Calculated properties

thortveitite-type Ge$_2$O$_7$Sc$_2$, Li dopant on a Ge site, 1-in-6 replacement
functional: DFT-PBEsol
remark: doubtful: the cell isn't fully relaxed
total magnetization of the cell: 3 Bohr magnetons
highest spin moment of any atom: 0.544 Bohr magnetons

Mo$_3$Nb$_2$Ti (Cmm2)
functional: r²SCAN+SOC
calculated VBM–CBM gap: 0.00 eV

Sr2MnCu3As4 (P-4m2)
functional: PBEsol+DMFT
remark: not the ground state
largest local d moment surviving at long times in the paramagnet: 3.648 Bohr magnetons
maximum short-time (τ = 0) d-shell moment: 3.756 Bohr magnetons

fischesserite (Ag$_3$AuSe$_2$), Sb dopant on a Se site, 1-in-8 replacement
functional: DFT-r2SCAN
calculated energy gap between occupied and unoccupied states: 0.000 eV

CeNi$_2$P$_2$ (I4/mmm), neutral P monovacancy, 25 atoms/cell
functional: DFT-PBEsol
remark: doubtful: the average over energy may be far from the value at the Fermi level itself, and can even change the other way
density of electronic states g(E) within roughly 0.4 eV on either side of the Fermi level: 1.581 states/eV per atom

BiCl$_6$Cs$_2$Na (Fm$\bar{3}$m), Se dopant on a Cl site, 1-in-18 replacement
functional: DFT-HSE06
calculated largest energy gap near the Fermi level: 3.373 eV
total magnetization of the cell: 1 Bohr magnetons
highest spin moment of any atom: 0.737 Bohr magnetons
experimental value: undoped BiCl6Cs2Na (Fm-3m): optical gap = 3.1 eV (powder, diffuse reflectance)

Hf$_2$Se$_6$Ti (P$\bar{3}$1m), two-dimensional (2D) nanosheet, 2-layer slab
functional: r²SCAN+D3(BJ)
cleaving energy: 0.38 J m⁻²

As$_7$In$_8$Sb (P$\bar{4}$m2), Ti dopant on an In site (next to 3 As and 1 Sb), 1-in-16 replacement
functional: DFT (LDA)
total magnetization of the cell: 0.926 Bohr magnetons
highest spin moment of any atom: 0.932 Bohr magnetons

AlO$_6$Ta$_2$ (P4$_2$/mnm), (1 0 0) face, thickness t = 7.0 Å
functional: DFT-r2SCAN
surface formation energy: 1.23 J m⁻²

Al$_3$GaPd$_4$ (R3), neutral Al-on-Ga antisite, 32 atoms/cell
functional: DFT-r2SCAN
density of electronic states g(E) within roughly 0.4 eV on either side of the Fermi level: 0.262 states/eV per atom

In$_6$S$_2$Se$_3$ (C2/m), neutral S monovacancy, 33-site supercell, all Δμ = 0 relative to the elemental phases
functional: PET-OMAD-S (machine-learned potential)
ΔE$_f$: 1.45 eV

V$_8$W (I4/mmm), (1 0 1) face, thickness t = 8.5 Å
functional: MACE-MPA-0 (machine-learned potential)
surface formation energy: 2.80 J m⁻²